According to SevenNet-l3i5 (machine-learned potential), Sc4Pd2AgIn (C2/m) has a volume of 19.9 Å³ per atom.
Experimentally, Pt2Si (I4/mmm) has a volume of 15.49 Å³/atom (diffraction). According to optB88-vdW, alpha-diplatinum silicide has a volume of 15.9 Å³ per atom.
At the PET-OMat-S (machine-learned potential) level, Co$_6$Ga$_4$SnGe$_3$ (C2) shows a volume of 13.9 Å³ per atom.
According to PBEsol, Fe$_3$RuCo$_2$Ni$_2$ (Fmm2) has a volume of 10.9 Å³ per atom.
According to r2SCAN, Sr$_5$Ga$_2$ (C2/c) has a volume of 40.6 Å³ per atom.
According to r2SCAN, Mg$_2$Pd$_5$PtB (I4mm) has a volume of 14.6 Å³ per atom.
At the PBEsol level, La$_3$RhZn$_3$Sn$_2$ (P$\bar{6}$2m) shows a volume of 23.2 Å³ per atom.
At the MACE-MPA-0 (machine-learned potential) level, KLuO$_2$ (R$\bar{3}$m) shows a volume of 15.6 Å³ per atom.